When Hg replacing Ga (site 3 of 5) in Ga₅AlP₄As₂ [P3m1] (substituted fraction x = 1/15) is calculated with DFT-PBE (remark: doubtful), the substitution energy is 1.42 eV.
When a 2D slab of tungsten molybdenum selenide WMoSe₄ [Pmma] (2 monolayers) is calculated with HSE06@PBE, the electron affinity is 3.50 eV.
When a 2D slab of diantimony triselenide (Sb₂Se₃) [Pnma] (2 monolayers) is calculated with PBE+D3(BJ), the mean distance to the nearest neighbour is 2.676 Å, the height between the outermost atoms is 11.22 Å and the mean spacing of the layers is 5.960 Å.
When Al4Sb3As [P-43m] is calculated with PBE+D3(BJ), the volume is 27.8 Å³/atom.
We ran GLLB-SC on a 2D slab of W₂SeTe₃ [C2/m] (2 monolayers) and found that its calculated band gap is 1.47 eV.
When a neutral Ga vacancy in Cr2GaC MAX phase [P63/mmc] (32-atom cell, from the pure elements) is calculated with DFT-PBEsol, the formation energy is 1.93 eV.
When the (010) surface of cobalt nickel silicide CoNiSi₂ [Pmn2₁] (t_film = 5.2 Å) is calculated with DFT-PBEsol, the density of states within about 0.2 eV of the Fermi level is 0.972 states/eV per atom.
We ran DFT-HSE06 on the (100) surface of In4GaAs5 [Imm2] (8.6 Å film) and found that its calculated smallest direct gap is 1.424 eV. In the lab, In0.8Ga0.2As (alloy, zinc blende, F-43m) shows a band gap of 0.56 eV (film, 77 K, photoluminescence).
We ran PET-OMat-S (machine-learned potential) on chromium(III) tantalate (CrTaO₄) [Cmmm] and found that its bulk modulus is 204 GPa. When CrTaO4 (alloy, P42/mnm) is measured, the bulk modulus is 181 GPa.
We ran DFT-PBE on the (010) surface of WSiGe [Pmmn] (t_film = 16.1 Å) and found that its density of states within about 0.2 eV of the Fermi level is 0.564 states/eV per atom.
When BaNi₂AsP [I4mm] is calculated with DFT-PBEsol, the density of states within about 0.2 eV of the Fermi level is 0.752 states/eV per atom.
We ran PW91 on the (11-20) surface of tin silicide SnSi₂ [P3m1] (film thickness: 6.2 Å, termination: H) (remark: doubtful: it includes the strain energy of another functional's geometry) and found that its surface energy relative to the bulk and H2 molecules is 0.133 J/m².
We ran DFT-r2SCAN on W substituting for Ta in Ta2Nb3C5 [R-3m] (1 in 8) and found that its substitution energy is 1.86 eV.
We ran DFT-PBEsol on the (010) surface of Pt₂SeTe₃ [Cm] (t_film = 6.0 Å) and found that its calculated band gap is 0.00 eV.
When the aluminum indium arsenide AlIn₅As₆ [Cm] is calculated with PET-OMAD-S (machine-learned potential), the formation energy is -0.23 eV/atom.
When a 2D slab of MoSeTe [Pnma] (2 monolayers) is calculated with DFT (LDA) (remark: doubtful), the density of states within about 0.2 eV of the Fermi level is 0.213 states/eV per atom.